Q: What does r2SCAN give for the (100) surface of LuPt2Si (space group Pnma)?
A: The surface energy σ is 1.71 J/m^2.

Task: estimate the r2SCAN result for the (010) face of Ti6Ge5 (titanium germanide) (space group Ibam, No. 72).
Answer: adsorption energy of the undissociated H2 molecule with the r²SCAN meta-GGA -0.39 eV

Q: What does HSE06 give for Lu3AlO6 (space group R-3)?
A: The theoretical smallest valence-to-conduction band separation at the same k-point is 6.26 eV, the crystal density is 8.65 g/cc and the formation energy ΔEcp relative to the most competing phases is 34 meV per atom.

Q: What does r2SCAN give for the (10-1) face of RhHf7O16 (rhodium hafnium oxide) (space group P1, No. 1) (remark: may be polar)?
A: The surface energy σ is 1.46 J/m^2.

Q: What does r²SCAN+rVV10 give for Hf6Zr3N (hafnium zirconium nitride) (space group Cmc2_1, No. 36)?
A: The elongation of the Wulff polyhedron is 1.1, the flatness of the equilibrium crystal shape is 1.01, the weighted surface energy of the Wulff shape is 2.21 J/m^2, the formation energy of a 5 nm nanoparticle is -0.077 eV atom⁻¹ and the Wulff shape sphericity Ψ is 0.97.

Task: estimate the r2SCAN result for the (211) face of Nb4Ge2C (space group Fd-3m, No. 227).
Answer: surface energy σ 2.06 J/m^2

Q: What does r2SCAN give for Ag8Mg3Ga4TaF28 (space group P1)?
A: The G-modulus is 22 GPa and the elastic modulus is 57 GPa.

Task: estimate the r²SCAN+rVV10 result for Tb4Rh7Sb6 (terbium rhodium antimonide) (space group Im-3m, No. 229).
Answer: G-modulus 64 GPa and elastic modulus 165 GPa

Task: estimate the the study of a defect (r²SCAN, against HSE06's band edges) result for carbon replacing sulfur (C(S)) in olivine-type Er2ZnS4.
Answer: defect formation energy for a midgap Fermi level, minimized over the allowed atomic chemical potentials 3.82 eV and mid-gap defect formation energy minimised over sites and allowed chemical potentials 3.82 eV

Task: estimate the r2SCAN result for NdNi2Si (neodymium nickel silicide) (space group Cmcm, No. 63).
Answer: formation enthalpy -0.64 eV atom⁻¹

Q: What does HSE06 give for ZnInAsTe (space group R3m, No. 160) (carriers: electrons)?
A: The smallest HSE06 direct gap between the first and second conduction bands near the band edge (up to 5 eV) is 1.47 eV.

Task: estimate the r2SCAN result for Y2Si3O3N4 melilite.
Answer: formation enthalpy -2.34 eV atom⁻¹

Task: estimate the r2SCAN result for Mn3SiC (space group R-3m, No. 166).
Answer: formation enthalpy -0.08 eV atom⁻¹

Task: estimate the r²SCAN+rVV10 result for Co2Ga2Ge (cobalt gallium germanide) (space group P-3m1, No. 164).
Answer: theoretical band gap 0.00 eV

Q: What does r2SCAN give for Y2SiTe (space group I4_1/amd, No. 141)?
A: The cell volume per atom is 27.5 Å³/atom.

Task: estimate the the study of doping limits (r²SCAN+rVV10, against HSE06's band edges) result for YSb3Se6 (space group P21/m).
Answer: depth of the n-type pinning level below the bottom of the conduction band 0.74 eV

Q: What does r2SCAN give for PtGe4 (platinum germanide) (space group Ccce, No. 68)?
A: The G-modulus is 58 GPa and the elastic modulus is 145 GPa.

Task: estimate the r2SCAN result for Ra2HoSbO6 (space group Fm-3m, No. 225).
Answer: crystal density 9.03 g/cc and formation energy ΔEcp relative to the most competing phases -122 meV per atom

Task: estimate the HSE06 result for Cu2ZnIn2S5 (copper zinc indium sulfide) (space group Cm, No. 8).
Answer: theoretical band gap 1.19 eV

Q: What does r2SCAN give for a neutral vacancy on the praseodymium sublattice (V(Pr)) in PrHI2 (space group R3m, No. 160) (at the Pr-rich extreme)?
A: The ΔEf is 8.09 eV.

Task: estimate the r²SCAN+rVV10, against HSE06's band edges result for a zinc interstitial defect (Zn(i)) in Bi3O2Se3 (space group I4/mmm, No. 139).
Answer: depth of the donor charge transition level from the CBM 0.27 eV and depth ΔE of the deepest defect level from the closer of Ec and Ev 0.32 eV

Q: What does HSE06 give for Cs2GeSe3 (space group C2/m)?
A: The theoretical band gap is 2.67 eV.

Q: What does r2SCAN give for Pr2CoGa4Si2 (praseodymium cobalt gallium silicide) (space group I4/mmm, No. 139)?
A: The formation enthalpy is -0.50 eV atom⁻¹.

Task: estimate the r2SCAN result for the (112) face of Bi2O2Te (space group I4/mmm, No. 139).
Answer: IP 4.69 eV

Q: What does r²SCAN+U give for SrMg24Zn3Ni4O32 (space group I4/mmm, No. 139)?
A: The cell volume per atom is 9.6 Å³/atom.

Q: What does r2SCAN give for ZrAs (space group Fm-3m)?
A: The bulk modulus B is 126 GPa.

Task: estimate the r2SCAN result for NiIr3Si2 (nickel iridium silicide) (space group P-4m2, No. 115).
Answer: cell volume per atom 14.2 Å³/atom

Q: What does HSE06 give for GaZr8Ge7O32 (space group I-4, No. 82)?
A: The cell volume per atom is 10.4 Å³/atom.

Task: estimate the r2SCAN result for the (001) surface of Nb14S5 (space group Pnma).
Answer: surface energy σ 1.83 J/m^2

Q: What does HSE06 give for Na2TiTeO6 (space group R3, No. 146)?
A: The theoretical band gap is 4.43 eV.

Task: estimate the r2SCAN result for NaGdO2 (sodium gadolinium oxide) (space group I4_1/amd, No. 141).
Answer: cell volume per atom 14.1 Å³/atom
In experiments on it, the volume is 14.28 Å³/atom (diffraction).

Task: estimate the r2SCAN result for Nb2Au3 intermetallic (space group I4/mmm, No. 139).
Answer: formation enthalpy -0.14 eV atom⁻¹